How well do first-principles methods describe C16H8I2N2O2 (P21/c)?

Volume: calculated: r2SCAN+rVV10 11.72 Å³/atom | expt.: 12.25 Å³/atom (273 K, diffraction)